blue gold (In₂Au), +1.6% biaxial strain in the (001) plane
functional: PBEsol
resistivity from phonons at 300 K (in the basal plane): 7.921 μΩ cm
resistivity from phonons at 300 K (along c): 8.590 μΩ cm
electron-phonon coupling constant λ: 0.410
electrons' mean free path at 300 K: 14.66 nm
experimental value: unstrained In2Au (Fm-3m): resistivity 6.3 μΩ cm (273 K), resistivity 8 μΩ cm (295 K, quoted from Jan et al.)

TaTiC₂ (tantalum titanium carbide) (space group P4/mmm)
functional: PBEsol
resistivity from phonons at 300 K (in the basal plane): 13.86 μΩ cm
resistivity from phonons at 300 K (along c): 13.11 μΩ cm
electron-phonon coupling constant λ: 0.476
electrons' mean free path at 300 K: 7.160 nm

Ti-Nb compound TiNb₂ (space group P-3m1), on the lattice of TiW2
functional: PBEsol
resistivity from phonons at 300 K (in the basal plane): 49.34 μΩ cm
resistivity from phonons at 300 K (along c): 29.42 μΩ cm
electron-phonon coupling constant λ: 1.130
electrons' mean free path at 300 K: 2.008 nm

MAX-phase Ti₂CGe
functional: PBEsol
resistivity from phonons at 300 K (in the basal plane): 14.95 μΩ cm
resistivity from phonons at 300 K (along c): 18.88 μΩ cm
electron-phonon coupling constant λ: 0.321
electrons' mean free path at 300 K: 8.756 nm
experimental value: resistivity 30 μΩ cm (211 MAX phase, 300 K)

Nb₂C (niobium carbide) (space group P-3m1), at 3 GPa
functional: PBEsol
remark: doubtful
resistivity from phonons at 300 K (in the basal plane): 34.11 μΩ cm
resistivity from phonons at 300 K (along c): 33.09 μΩ cm
electron-phonon coupling constant λ: 0.411
electrons' mean free path at 300 K: 7.175 nm
experimental value: Nb2C (hcp, P63/mmc) at ambient pressure: resistivity 65 μΩ cm (298 K)

Mo (space group Im-3m), -0.8% biaxial strain in the (001) plane
functional: r2SCAN
resistivity from phonons at 300 K (in the basal plane): 5.211 μΩ cm
resistivity from phonons at 300 K (along c): 5.236 μΩ cm
electron-phonon coupling constant λ: 0.419
electrons' mean free path at 300 K: 13.43 nm
experimental value: unstrained Mo (Im-3m): resistivity 5.03 μΩ cm (near 273 K (temperature printed as 237 K)), resistivity 5.2 μΩ cm (293 K), electron–phonon coupling constant 0.41 (by McMillan's formula, inverted McMillan formula from Tc and the Debye temperature)

Ta-Mo compound TaMo₃ (space group P4/mmm)
functional: r2SCAN
resistivity from phonons at 300 K (in the basal plane): 4.561 μΩ cm
resistivity from phonons at 300 K (along c): 4.510 μΩ cm
electron-phonon coupling constant λ: 0.249
electrons' mean free path at 300 K: 19.00 nm

Cu-Al compound CuAl₄ (space group I4/mmm)
functional: PBEsol
resistivity from phonons at 300 K (in the basal plane): 4.238 μΩ cm
resistivity from phonons at 300 K (along c): 5.824 μΩ cm
electron-phonon coupling constant λ: 0.381
electrons' mean free path at 300 K: 15.73 nm

CsCl-type AlCo, +2% uniaxial strain along [001]
functional: PBEsol
resistivity from phonons at 300 K (in the basal plane): 4.590 μΩ cm
resistivity from phonons at 300 K (along c): 4.273 μΩ cm
electron-phonon coupling constant λ: 0.076
electrons' mean free path at 300 K: 55.44 nm
experimental value: unstrained AlCo (Pm-3m): resistivity 16.6 μΩ cm

CaF2-type CoSi₂, -1% uniaxial strain along [001]
functional: r2SCAN
resistivity from phonons at 300 K (in the basal plane): 8.768 μΩ cm
resistivity from phonons at 300 K (along c): 9.047 μΩ cm
electron-phonon coupling constant λ: 0.384
electrons' mean free path at 300 K: 11.18 nm
experimental value: unstrained CoSi2 (Fm-3m): resistivity 15 μΩ cm (single crystal, 298 K, high residual resistivity from defects); unstrained CoSi2 (fluorite, Fm-3m): resistivity 15 μΩ cm (298 K, approximate)

hcp Hf (space group P6₃/mmc), -2% biaxial strain in the (0001) plane
functional: PBEsol
resistivity from phonons at 300 K (in the basal plane): 33.94 μΩ cm
resistivity from phonons at 300 K (along c): 28.26 μΩ cm
electron-phonon coupling constant λ: 0.418
electrons' mean free path at 300 K: 4.896 nm
experimental value: unstrained Hf (P63/mmc): electron–phonon coupling constant 0.34 (empirical, from tunnelling, Tc and specific heat); unstrained Hf (hexagonal, P63/mmc): resistivity 32 μΩ cm (single crystal, in the basal plane, 273 K), resistivity 32.7 μΩ cm (single crystal, along c, 273 K)

HfZrC2 (space group P4/nmm)
functional: PBEsol
resistivity from phonons at 300 K (in the basal plane): 16.69 μΩ cm
resistivity from phonons at 300 K (along c): 15.68 μΩ cm
electron-phonon coupling constant λ: 0.173
electrons' mean free path at 300 K: 22.41 nm

NbSiAs (space group P4/nmm)
functional: PBEsol
remark: doubtful
resistivity from phonons at 300 K (in the basal plane): 36.08 μΩ cm
resistivity from phonons at 300 K (along c): 49.89 μΩ cm
electron-phonon coupling constant λ: 0.163
electrons' mean free path at 300 K: 14.43 nm
experimental value: resistivity 410 μΩ cm (300 K)

hexagonal close-packed Lu, -2% uniaxial strain along [0001]
functional: r2SCAN
resistivity from phonons at 300 K (in the basal plane): 64.45 μΩ cm
resistivity from phonons at 300 K (along c): 27.99 μΩ cm
electron-phonon coupling constant λ: 0.621
electrons' mean free path at 300 K: 2.509 nm
experimental value: unstrained Lu (P63/mmc): resistivity 76.6 μΩ cm (in the basal plane, 295 K, handbook value), resistivity 34 μΩ cm (single crystal, along c, at normal temperature), electron–phonon coupling constant 0.31

AlB2-type ZrB₂
functional: PBEsol
resistivity from phonons at 300 K (in the basal plane): 4.495 μΩ cm
resistivity from phonons at 300 K (along c): 5.646 μΩ cm
electron-phonon coupling constant λ: 0.115
electrons' mean free path at 300 K: 50.82 nm
experimental value: resistivity 9 μΩ cm, resistivity 9.2 μΩ cm (AlB2 type, 293 K)

Ti-Cd compound TiCd (space group P4/nmm)
functional: PBEsol
resistivity from phonons at 300 K (in the basal plane): 20.87 μΩ cm
resistivity from phonons at 300 K (along c): 25.59 μΩ cm
electron-phonon coupling constant λ: 0.399
electrons' mean free path at 300 K: 8.783 nm

hexagonal TiB₂, -4.5% biaxial strain in the (0001) plane, other dimensions held
functional: PBEsol
resistivity from phonons at 300 K (in the basal plane): 3.730 μΩ cm
resistivity from phonons at 300 K (along c): 4.614 μΩ cm
electron-phonon coupling constant λ: 0.090
electrons' mean free path at 300 K: 58.52 nm
experimental value: unstrained TiB2 (P6/mmm): resistivity 6.7 μΩ cm (single crystal, 298 K, 16.5 and 90 deg orientation to growth axis), resistivity 6.5 μΩ cm (single crystal, along c, 293 K)

CsCl-type LaMg, +1% uniaxial strain along [001]
functional: PBEsol
resistivity from phonons at 300 K (in the basal plane): 41.77 μΩ cm
resistivity from phonons at 300 K (along c): 41.28 μΩ cm
electron-phonon coupling constant λ: 0.519
electrons' mean free path at 300 K: 3.740 nm

δ-Ni₂Al₃ (space group P-3m1), +3% uniaxial strain along [0001]
functional: PBEsol
resistivity from phonons at 300 K (in the basal plane): 4.891 μΩ cm
resistivity from phonons at 300 K (along c): 7.208 μΩ cm
electron-phonon coupling constant λ: 0.142
electrons' mean free path at 300 K: 27.66 nm

Hf₂CN (space group P4/mmm)
functional: r2SCAN
resistivity from phonons at 300 K (in the basal plane): 13.24 μΩ cm
resistivity from phonons at 300 K (along c): 11.45 μΩ cm
electron-phonon coupling constant λ: 0.475
electrons' mean free path at 300 K: 9.584 nm

InZr₂N MAX phase
functional: PBEsol
resistivity from phonons at 300 K (in the basal plane): 28.49 μΩ cm
resistivity from phonons at 300 K (along c): 28.77 μΩ cm
electron-phonon coupling constant λ: 0.331
electrons' mean free path at 300 K: 7.790 nm

HfZrC (hafnium zirconium carbide) (space group R3m), on the lattice of HfTiC
functional: r2SCAN
resistivity from phonons at 300 K (in the basal plane): 16.52 μΩ cm
resistivity from phonons at 300 K (along c): 22.81 μΩ cm
electron-phonon coupling constant λ: 0.308
electrons' mean free path at 300 K: 8.462 nm

ε-TaN (space group P-62m), at 3 GPa
functional: r2SCAN
resistivity from phonons at 300 K (in the basal plane): 10.75 μΩ cm
resistivity from phonons at 300 K (along c): 11.12 μΩ cm
electron-phonon coupling constant λ: 0.113
electrons' mean free path at 300 K: 34.83 nm
experimental value: TaN (ε, P-62m) at ambient pressure: resistivity 128 μΩ cm

TiTaN₂ (titanium tantalum nitride) (space group P-6m2), on the lattice of HfTaN2
functional: PBEsol
resistivity from phonons at 300 K (in the basal plane): 53.76 μΩ cm
resistivity from phonons at 300 K (along c): 22.75 μΩ cm
electron-phonon coupling constant λ: 0.544
electrons' mean free path at 300 K: 3.744 nm

hcp Zr, +1% biaxial strain in the (0001) plane
functional: r2SCAN
resistivity from phonons at 300 K (in the basal plane): 49.03 μΩ cm
resistivity from phonons at 300 K (along c): 42.41 μΩ cm
electron-phonon coupling constant λ: 0.580
electrons' mean free path at 300 K: 3.577 nm
experimental value: unstrained Zr (P63/mmc): resistivity 41 μΩ cm (293 K, soft), electron–phonon coupling constant 0.41 (empirical value); unstrained Zr (α, hcp, P63/mmc): resistivity 41 μΩ cm (298 K)

Be (space group P6₃/mmc)
functional: r2SCAN
resistivity from phonons at 300 K (in the basal plane): 2.890 μΩ cm
resistivity from phonons at 300 K (along c): 3.868 μΩ cm
electron-phonon coupling constant λ: 0.171
electrons' mean free path at 300 K: 66.58 nm
experimental value: resistivity 3.21 μΩ cm (in the basal plane, 293 K, critical evaluation of published data), resistivity 3.67 μΩ cm (single crystal, along c, 273 K, 99.99 wt% pure), electron–phonon coupling constant 0.23 (by McMillan's formula)

D022 Al₃Ti (space group I4/mmm)
functional: r2SCAN
resistivity from phonons at 300 K (in the basal plane): 9.276 μΩ cm
resistivity from phonons at 300 K (along c): 10.11 μΩ cm
electron-phonon coupling constant λ: 0.169
electrons' mean free path at 300 K: 15.99 nm
experimental value: Al3Ti (I4/mmm): resistivity 20 μΩ cm (film, approximate value)

gamma-VH₂, -1.5% biaxial strain in the (001) plane
functional: PBEsol
resistivity from phonons at 300 K (in the basal plane): 12.33 μΩ cm
resistivity from phonons at 300 K (along c): 10.55 μΩ cm
electron-phonon coupling constant λ: 0.310
electrons' mean free path at 300 K: 6.108 nm

Li2F (space group P-3m1)
functional: r2SCAN
resistivity from phonons at 300 K (in the basal plane): 5.261 μΩ cm
electrons' mean free path at 300 K: 26.82 nm

NiAs-type PtSn (space group P63/mmc)
functional: r2SCAN
resistivity from phonons at 300 K (in the basal plane): 6.167 μΩ cm
resistivity from phonons at 300 K (along c): 14.05 μΩ cm
electron-phonon coupling constant λ: 0.365
electrons' mean free path at 300 K: 14.42 nm

Ti-Ga compound Ti₂Ga (space group P6₃/mmc), -1.5% biaxial strain in the (0001) plane
functional: PBEsol
resistivity from phonons at 300 K (in the basal plane): 70.71 μΩ cm
resistivity from phonons at 300 K (along c): 34.80 μΩ cm
electron-phonon coupling constant λ: 0.562
electrons' mean free path at 300 K: 2.228 nm

B2 RhAl (space group Pm-3m), -1.5% uniaxial strain along [111]
functional: PBEsol
resistivity from phonons at 300 K (in the basal plane): 4.294 μΩ cm
resistivity from phonons at 300 K (along c): 4.199 μΩ cm
electron-phonon coupling constant λ: 0.115
electrons' mean free path at 300 K: 56.93 nm